CuGaSSe (P3m1) by PET-OMat-S (machine-learned potential) (remark: without LO-TO splitting) -> maximum zone-center phonon frequency (no LO-TO splitting) 273 cm^-1
monoclinic Pd₂Au₃Ag (#12), (100)-oriented surface, 4.6 Å thick layer by r2SCAN -> density of states N(E) averaged over approximately EF ± 0.2 eV 0.568 states/eV per atom
titanium(IV) sulfide (TiS₂), neutral S monovacancy (VS) in a sheet, titanium-rich, 48 atoms/cell by PBEsol -> ΔEf -0.53 eV
trigonal ordered Cd₀.₅Hg₀.₅Se (#156), (11-20)-oriented surface, 4.4 Å thick layer by r2SCAN+D4 -> E_vac − E_CBM 3.93 eV
wurtzite aluminum nitride (#186), neutral N monovacancy (VN), aluminum-rich, 48 atoms/cell by PBE -> ΔEf 3.13 eV
rhombohedral NaAgClBr (#160) by LDA -> calculated largest gap near EF 1.903 eV, calculated electronic gap between occupied and empty levels 1.903 eV
Sn4S5Se3, sheet by revPBE (remark: doubtful) -> valence band maximum below the vacuum level 6.08 eV
tetragonal Zr₂TaC₂N (#139), W incorporated on the Zr sublattice (WZr), substituted fraction x = 1/10 by r2SCAN -> density of states N(E) averaged over approximately EF ± 0.4 eV 0.282 states/eV per atom
monoclinic MgZn₂O₃ (#4), neutral Zn monovacancy (VZn) (site 2 of 2), 24-atom simulation cell by PBEsol+D3 -> total spin magnetic moment of the cell 2 μB, largest local magnetic moment (spin contribution) 0.259 μB
trigonal HfTa₂C₃ (#164), (10-10)-oriented surface, 5.5 Å thick layer by PET-OMat-S (machine-learned potential) -> surface energy 3.43 J m⁻²
rhombohedral RuPdSi₄ (#166), (11-20)-oriented surface, 4.0 Å thick layer by AM05 (remark: doubtful: it includes the strain energy of another functional's geometry) -> surface energy 1.25 J m⁻²
tetragonal NaLiBa₂H₆ (#139) by PBE -> calculated band-gap energy 2.11 eV
rock salt strontium sulphide, Se incorporated on the S sublattice (SeS), substituted fraction x = 1/27 by LDA (remark: doubtful: it includes the strain energy of another functional's geometry) -> energy of substitution 0.62 eV
monoclinic SnSi₇Ge₃C₅ (#8) by LDA -> vt (polycrystal) 4.257 km s⁻¹, Debye temperature ΘD from the average sound velocity 583.6 K
brookite titania (#61) by CHGNet 0.3.0 (machine-learned potential) -> volume 11.0 Å³/atom [experiment: volume = 10.72 Å³/atom (diffraction)]
LiInO2 (R-3m) by MACE-MPA-0 (machine-learned potential) (remark: without LO-TO splitting) -> maximum zone-center phonon frequency (no LO-TO splitting) 474 cm^-1
BN, Al substituting for B in a sheet, 1 in 16 by PBE (remark: doubtful) -> valence band maximum below the vacuum level 5.87 eV
monoclinic HfZrGe₂O₈ (#5), neutral O monovacancy (VO) (site 2 of 2), 24-atom simulation cell by r2SCAN -> maximum host-atom displacement Δr_max 0.340 Å
PtPdRu2Si4 (Pm), Zn substituting for Ru (site 2 of 2), 12.5% Zn by mBJ -> calculated electronic gap between occupied and empty levels 0.000 eV
Na2ZnHfO4 (C2/m), La substituting for Hf, 25% La by LDA (remark: doubtful) -> total spin magnetic moment of the cell 0.336 μB, largest local magnetic moment (spin contribution) 0.055 μB
Hf2Zr3S10, Cl substituting for S (site 2 of 5) in a sheet, 1 in 20 by PBE -> work function Φ 5.15 eV
cubic Li₃VS₄ (#215) by LAK -> volume 25.8 Å³/atom
TiSi2O6 (C2), P substituting for O (site 3 of 3), 1 in 24 by r2SCAN (remark: doubtful: it includes the strain energy of another functional's geometry) -> energy of substitution 6.21 eV
RbNaH2 (P4/mmm), Sr substituting for Rb, 1 in 8 by r2SCAN -> cell length a 3.889 Å, c lattice constant 5.502 Å, mean dopant–neighbour distance over the 6 closest atoms 2.506 Å, relative change in volume per atom -3.026 %